C2SiTi (P3m1, #156) by DFT-LDA → lowest optical phonon at the zone centre (negative if imaginary) 204.4 cm⁻¹
AgNi (Pm-3m, #221) by rev-vdW-DF2 (remark: doubtful) → density of states within about 0.2 eV of the Fermi level 1.155 states/eV per atom, spin polarisation near the Fermi level -62.12 %
ordered Al1.5Ga0.5O3 (R3, #146) by HSE06@PBE → calculated band gap 6.7 eV [experiment: Al1.5Ga0.5O3 (alloy, R-3c): band gap = 7.88 eV (film, XPS energy-loss onset)]
antifluorite potassium telluride, pressure: 3 GPa by r2SCAN+D3(BJ) → volume 38 Å³ per atom [experiment: K2Te (Fm-3m) at ambient pressure: volume = 45.15 Å³/atom (diffraction)]
potassium bifluoride (I4/mcm, #140), +2.4% (110) biaxial strain, out-of-plane dimension fixed by DFT-LDA → lowest optical phonon at the zone centre (negative if imaginary) 107.0 cm⁻¹, mean electronic relative permittivity 1.990, long-wavelength refractive index (mean over directions) 1.411 [experiment: unstrained KHF2 (I4/mcm): refractive index = 1.327 (at 589 nm, least principal value)]
ordered ZnS0.5Se0.5 (P3m1, #156), +2% strain along the [11-20] axis, no transverse cell relaxation by HSE06@PBE → calculated smallest direct gap 2.283 eV
MoSb2 (Pnnm, #58) by DFT (PBEsol) → density of states within about 0.2 eV of the Fermi level 0.797 states/eV per atom
HgSTeZn (P3m1, #156), biaxially strained by +1.5% in the (0001) plane by DFT (PBEsol) → energy relative to the unstrained cell 3.417 meV/atom, mean in-plane stress, positive in tension 1.476 GPa
NbSTe2Y2 (P-3m1, #164), at the lattice parameters of Y2SbTe2S by DFT (PBE) → density of states within about 0.2 eV of the Fermi level 0.908 states/eV per atom
chromium diselenide (Pa-3, #205) by rev-vdW-DF2 → formation energy -0.4 eV per atom
Cu3AgCl4 (P-43m) by PBE+D3(BJ) (remark: doubtful: it includes the strain energy of another functional's geometry) → formation energy -0.4 eV per atom
CoOSeZn (P3m1, #156) by CHGNet 0.3.0 (machine-learned potential) → elastic constant C44 17.85 GPa, Poisson's ratio (Hill average) 0.383, longitudinal speed of sound in a polycrystal 4.030 km/s, transverse speed of sound in a polycrystal 1.754 km/s, elastic Debye temperature 229.4 K